First-principles data

| Compound | Symmetry | Case | Method | Remark | Magnetization M [μB/atom] | observed |
|---|---|---|---|---|---|---|
| ZnNi3O4 | R-3m | - | DFT (PBEsol) | - | 0.00 | - |
| Cr12AsP6 | P-6 | - | DFT (PBE) | - | 0.00 | - |
| WTiV2O8 | C2/m | +3% [100] uniaxial strain | DFT (PBE) | - | 0.31 | - |
| MnBi2Te4 | R-3m | - | vdW-DF2 | - | 0.71 | - |
| FeCoPtNi | Pmmm | (010) in-plane biaxial strain of -0.8% | revTPSS | - | 1.41 | unstrained Fe0.25Co0.25Ni0.25Pt0.25 (alloy, Fm-3m): saturation moment per atom 1.464 μB (magnetization isotherm at 50 K) |
| FeCo5O8 | R-3m | - | r2SCAN meta-GGA | - | 0.00 | - |
| barium iron niobate | P4/mmm | (110) in-plane biaxial strain of -1% | AM05 | not the ground state | 0.39 | - |
| Ni3Cu | P-6m2 | - | DFT (PBEsol) | - | 0.39 | - |